formula; symmetry; experimental value; theory; result
Ag3F4; P63/m; -; r²SCAN; "plasma energy 1.68 eV; root-mean-square Fermi velocity 2.41 ×10⁵ m/s; product of electrical resistivity ρ and carrier mean free path λ 43.1 ×10⁻¹⁶ Ω m²; ω_p,min 0.40 eV; largest principal value of ω_p 2.85 eV; ρλ along the most favorable axis 15.0 ×10⁻¹⁶ Ω m²"
NbPd2Au; Pm; -; r²SCAN; "plasma energy 3.97 eV; root-mean-square Fermi velocity 4.07 ×10⁵ m/s; product of electrical resistivity ρ and carrier mean free path λ 14.1 ×10⁻¹⁶ Ω m²; ω_p,min 2.68 eV; largest principal value of ω_p 5.73 eV; ρλ along the most favorable axis 6.88 ×10⁻¹⁶ Ω m²"
BaCeTi2O5; P4/mmm; -; r²SCAN+U; "plasma energy 2.25 eV; root-mean-square Fermi velocity 3.04 ×10⁵ m/s; product of electrical resistivity ρ and carrier mean free path λ 31.0 ×10⁻¹⁶ Ω m²; ω_p,min 1.14 eV; largest principal value of ω_p 2.63 eV; ρλ along the most favorable axis 23.3 ×10⁻¹⁶ Ω m²"
HoCo2In; Pmma; -; r²SCAN; "plasma energy 2.69 eV; root-mean-square Fermi velocity 3.08 ×10⁵ m/s; product of electrical resistivity ρ and carrier mean free path λ 22.6 ×10⁻¹⁶ Ω m²; ω_p,min 1.22 eV; largest principal value of ω_p 3.59 eV; ρλ along the most favorable axis 14.1 ×10⁻¹⁶ Ω m²"
V2RhPd2; I4/mmm; -; r²SCAN; "plasma energy 3.94 eV; root-mean-square Fermi velocity 3.93 ×10⁵ m/s; product of electrical resistivity ρ and carrier mean free path λ 13.7 ×10⁻¹⁶ Ω m²; ω_p,min 2.29 eV; largest principal value of ω_p 4.55 eV; ρλ along the most favorable axis 10.4 ×10⁻¹⁶ Ω m²"
Y2ZrGaN; P4/mmm; -; r²SCAN; "plasma energy 3.39 eV; root-mean-square Fermi velocity 4.85 ×10⁵ m/s; product of electrical resistivity ρ and carrier mean free path λ 21.3 ×10⁻¹⁶ Ω m²; ω_p,min 3.35 eV; largest principal value of ω_p 3.41 eV; ρλ along the most favorable axis 20.9 ×10⁻¹⁶ Ω m²"
Pt5B2; C2/c; -; r²SCAN; "plasma energy 5.03 eV; root-mean-square Fermi velocity 5.92 ×10⁵ m/s; product of electrical resistivity ρ and carrier mean free path λ 12.1 ×10⁻¹⁶ Ω m²; ω_p,min 4.64 eV; largest principal value of ω_p 5.39 eV; ρλ along the most favorable axis 10.7 ×10⁻¹⁶ Ω m²"
platinum; Fm-3m; plasma energy = 5.15 eV (Drude fit by eye to infrared optical constants); r²SCAN; "plasma energy 8.86 eV; root-mean-square Fermi velocity 4.81 ×10⁵ m/s; product of electrical resistivity ρ and carrier mean free path λ 3.60 ×10⁻¹⁶ Ω m²"